barium zincate (P3<sub>1</sub>21), uniaxial strain ∥ [1-100]: -1%
functional: PET-MAD-S 1.6 (machine-learned potential)
atomic volume: 16.7 Å^3/atom
expt.: unstrained BaZnO2 (P3121): volume 17.00 Å³/atom (diffraction)

AlAs<sub>3</sub>In<sub>4</sub>Sb<sub>2</sub> (Imm2)
functional: PBEsol
formation energy: -0.15 eV atom⁻¹

H<sub>6</sub>Li<sub>2</sub>O<sub>6</sub>Pt (P-3), under biaxial strain of -2.25% in the (0001) plane
functional: GW (G₀W₀@HSE06)
computed lowest direct bandgap: 6.152 eV

Ge<sub>4</sub>STe<sub>3</sub> (R-3m)
functional: PET-OMAD-S (machine-learned potential)
Voigt–Reuss–Hill shear modulus: 30.82 GPa
isotropic Young's modulus in the Voigt–Reuss–Hill (VRH) scheme: 78.03 GPa
elastic stiffness constant C<sub>11</sub>: 94.44 GPa
elastic stiffness constant C<sub>12</sub>: 30.00 GPa
elastic stiffness constant C<sub>13</sub>: 43.93 GPa
elastic stiffness constant C<sub>33</sub>: 75.62 GPa

La2Sc4In3Ga3 (I4/mmm)
functional: SG4
formation energy: -0.54 eV atom⁻¹

Cs<sub>2</sub>Se<sub>4</sub>Sn<sub>2</sub>Sr (C2/m)
functional: HSE06
atomic volume: 35.9 Å^3/atom

platinum digermanide (Fm-3m)
functional: HSE12s
atomic volume: 17.9 Å^3/atom
expt.: PtGe2 (Pnnm): volume 17.39 Å³/atom (diffraction)

S<sub>4</sub>SiZn<sub>2</sub> (Fd-3m)
functional: PET-OMat-S (machine-learned potential)
bulk modulus B<sub>0</sub>: 82 GPa